DFT results

Cs2Ag2TiS4 (space group P42/mcm) was studied in rVV10, where its enthalpy of formation equals -1.08 eV per atom.

Within r2SCAN-L, AuSe (space group C2/m) is found to have an enthalpy of formation of -0.12 eV per atom. Measurements on it find a formation enthalpy of -7.9 kJ/mol (monoclinic, 298 K).

Within vdW-DF2, Tm2S3 (space group Ia-3) is found to have an enthalpy of formation of -2.27 eV per atom.

beta-UO3 was studied in MACE-MPA-0 (a learned potential that was trained on PBE), at its own relaxed structure and not DFT's (remark: in space group P2_1/m), where its enthalpy of formation equals -2.88 eV per atom. In the lab, UO3 (P21) shows a formation enthalpy of -292.6 kcal/mol (β, 298 K, solution calorimetry).

alpha-AlO(OH) was studied in HSEsol, where its enthalpy of formation equals -2.50 eV per atom. In the lab, AlO(OH) (Pnma) shows a formation enthalpy of -2000 kJ/mol for Al2O3(H2O) (diaspore, 298 K).

Within DFT (PBE), K3CdB5O10 (space group P2_1/c) (remark: it relaxed far from the starting structure) is found to have an enthalpy of formation of -2.24 eV per atom.

Within rVV10, Gd5Si3 (space group P6_3/mcm) is found to have an enthalpy of formation of -0.61 eV per atom.

Li2In2SiS6 (space group Cc) was studied in DFT (PBE), where its enthalpy of formation equals -0.88 eV per atom.

rutile PbO2 was studied in vdW-DF2, where its enthalpy of formation equals -0.96 eV per atom. In experiments on it, the formation enthalpy is -277 kJ/mol (tetragonal).

tetragonal CdP2 was studied in RPBE, where its enthalpy of formation equals -0.16 eV per atom.

Within vdW-DF-cx, CsB3O5 (space group P212121) is found to have an enthalpy of formation of -2.49 eV per atom.

Within vdW-DF3-opt2, antifluorite Li2S is found to have an enthalpy of formation of -1.43 eV per atom. Experiment gives Li2S (Fm-3m) a formation enthalpy of -1.525 eV/atom (298.15 K).

Within RPBE, orthorhombic SiSe2 (space group Ibam) (remark: it relaxed far from the starting structure) is found to have an enthalpy of formation of -0.49 eV per atom. Measurements on it find a formation enthalpy of -180 kJ/mol (298 K, thermochemical tables).

Within DFT-LDA, CsBiGeS4 (space group P2_1/c) is found to have an enthalpy of formation of -0.70 eV per atom.

tetragonal ZrO2 was studied in DFT (PBE), where its enthalpy of formation equals -3.38 eV per atom. In the lab, ZrO2 (α, monoclinic, P21/c) shows a formation enthalpy of -263.04 kcal/mol (single crystal, 298.15 K).

Sb5O7I (space group P21/c) was studied in r2SCAN+D4, where its enthalpy of formation equals -1.33 eV per atom.

SrMgSnSe4 (space group Fdd2) was studied in HSE06+D3, where its enthalpy of formation equals -1.27 eV per atom.

Within vdW-DF2, Cs2Hg3I8 (space group Cm) is found to have an enthalpy of formation of -0.66 eV per atom.

Within revPBE+D3, sodium β-alumina (NaAl11O17) is found to have an enthalpy of formation of -2.88 eV per atom.

Within DFT (PBEsol), RuGa2 (space group Fddd) is found to have an enthalpy of formation of -0.43 eV per atom. Measurements on RuGa2 (Fddd) find a formation enthalpy of -123 kJ/mol, or -0.4249 eV/atom (powder, high-temperature direct synthesis calorimetry).

Within r2SCAN, corrected for spin-orbit coupling, Ir2S3 (space group Pbcn) is found to have an enthalpy of formation of -0.50 eV per atom. In experiments on it, the formation enthalpy is -234 kJ/mol.

Within r2SCAN meta-GGA, NdAlGe (space group I4_1md) is found to have an enthalpy of formation of -0.78 eV per atom.

Fe2MnGa (space group Fm-3m) was studied in r2SCAN+D3, where its enthalpy of formation equals -0.07 eV per atom.

chalcopyrite CuAlS2 (space group I-42d) was studied in HSEsol, where its enthalpy of formation equals -1.00 eV per atom.

Within r2SCAN-L, BaCuTeF (space group P4/nmm) is found to have an enthalpy of formation of -2.06 eV per atom.

Ba4Ru3O10 (space group Cmce) was studied in revTPSS, where its enthalpy of formation equals -1.97 eV per atom.

Within vdW-DF2, La2MgTiO6 (space group P21/c) is found to have an enthalpy of formation of -3.62 eV per atom.

Within rVV10, Li3NiCoMnO6 (space group C2) is found to have an enthalpy of formation of -1.78 eV per atom.

K2AgVS4 (space group Fddd) was studied in r2SCANh, where its enthalpy of formation equals -1.14 eV per atom.

Within B3LYP, Co3Al2Si3O12 (space group Ia-3d) is found to have an enthalpy of formation of -2.62 eV per atom.

Within rev-vdW-DF2, PtHg (space group P4/mmm) is found to have an enthalpy of formation of 0.02 eV per atom.

Within vdW-DF-cx, YGa2 (space group P6/mmm) is found to have an enthalpy of formation of -0.72 eV per atom. Experimentally, it has a formation enthalpy of -204.3 kJ/mol (powder, high-temperature direct synthesis calorimetry).